| Compound | Symmetry | Case | experiment | Method | Remark | Result |
|---|---|---|---|---|---|---|
| rhombohedral Si2CGe | R3m, No. 160 | - | - | revPBE | - | density of states within about 0.2 eV of the Fermi level 0.121 states/eV per atom |
| trigonal HfSeS | P3m1, No. 156 | 2D sheet, layer number N = 1 | - | LAK | - | ionization potential 6.12 eV |
| tetragonal SiGe5N8 | I-4, No. 82 | - | - | r²SCAN+D3(BJ) | doubtful: it includes the strain energy of another functional's geometry | energy of mixing from Si3N4 and Ge3N4 in the I-43d structure 3.548 meV/atom |
| (001) rutile tungsten(IV) oxide surface | - | thickness t = 9.3 Å | - | DFT (PBE) | doubtful: it includes the strain energy of another functional's geometry | surface energy 1.55 J/m² |
| tetragonal CuSnO2 | P4mm, No. 99 | 2D sheet, layer number N = 1 | - | LDA+U | doubtful | density of states within about 0.2 eV of the Fermi level 0.251 states/eV per atom |
| (100) tetragonal YInN2 surface | P4/nmm, No. 129 | thickness t = 6.9 Å | - | HSE06@PBE | - | electron affinity 3.46 eV |
| trigonal GeBi4Te7 | P-3m1, No. 164 | neutral missing Te atom (v_Te) (site 4 of 4), 36-atom simulation cell, with respect to the elemental phases | - | r2SCAN meta-GGA | doubtful: it includes the strain energy of another functional's geometry | defect formation energy 1.92 eV |
| aluminium trichloride (AlCl3) | - | neutral missing Al atom (v_Al) in a sheet, supercell size: 32 atoms | - | DFT-LDA | - | electron affinity 7.01 eV |
| Ga4SbP3 | P-43m | - | - | MACE-MPA-0 (machine-learned potential) | - | highest zone-centre vibration of the computed cell 329.3 cm⁻¹ |
| hexagonal H4PF | P6_3mc, No. 186 | neutral missing H atom (v_H) (next to 1 P), 36-atom simulation cell, with respect to the elemental phases | - | PBE+D3 | doubtful: it includes the strain energy of another functional's geometry | defect formation energy 1.55 eV |
| trigonal lanthanum sesquioxide (La2O3) | P-3m1, No. 164 | (0001) surface, thickness t = 5.9 Å | - | DFT (PBE) | - | surface energy 0.63 J/m² |
| (11-20) trigonal PdNi2 surface | P-3m1, No. 164 | thickness t = 4.0 Å | - | vdW-DF-cx | - | work function 4.36 eV |
| OsRuB4 | Pmm2 | (110) surface, 12.2 Å film | - | r2SCAN meta-GGA | - | work function 5.43 eV |
| orthorhombic CdInGaS4 | Ama2, No. 40 | - | CdInGaS4 (phase not stated): band gap = 2.58 eV (single crystal, 20 K, indirect, optical absorption edge) | DFT (PBEsol) | - | calculated band gap 1.18 eV |
| CaCo2As2 | - | thin film exposing the (101) face, film thickness ~7 Å, plane indexed on the ordered lattice, Sb replacing the outermost As atoms | - | DFT-LDA | - | work function 4.64 eV |
| rock salt hafnium(III) nitride | Fm-3m, No. 225 | neutral missing N atom (v_N), 32-atom simulation cell, N-rich chemical potentials | - | DFT (PBEsol) | doubtful | defect formation energy 3.58 eV |
| orthorhombic titanium orthosilicate (TiSiO4) | Cmmm, No. 65 | Ag at the Si position (Ag_Si), substitution level 1/4 | - | TPSS | doubtful | net spin moment of the cell 0.500 μB; largest spin moment on one atom 0.173 μB |
| W3MoSe3Te5 | Pm | - | - | PBE+D3(BJ) | - | density of states within about 0.4 eV of the Fermi level 0.296 states/eV per atom |
| palladium (Pd) | - | (111) surface, thickness t = 9.0 Å | bulk Pd (Fm-3m): band gap = 0 eV (a metal, no gap) | RPBE | - | calculated band gap 0.00 eV |
| InSb | Pmmn | - | InSb (F-43m): formation enthalpy = -30.5 kJ/mol | optB86b-vdW | doubtful: it includes the strain energy of another functional's geometry | energy of formation 0.01 eV per atom |
| Ga2TeSe | - | 2D sheet | - | DFT (PBE) | doubtful | electron affinity 3.97 eV |
| trigonal PtSTe | P-3m1, No. 164 | Cl at the Te position (Cl_Te), substitution level 1/8 | - | r²SCAN+D3(BJ)-ATM | - | substitution energy -0.37 eV |
| orthorhombic silicon(IV) oxide (SiO2) | C222_1, No. 20 | (110) surface, thickness t = 13.2 Å | SiO2 (phase not stated): electron affinity = 0.9 eV | SCAN | - | electron affinity 4.31 eV |
| orthorhombic OsB2 | Pmmn | (100) surface, 8.6 Å film | - | DFT (PBEsol) | - | surface energy 2.75 J/m² |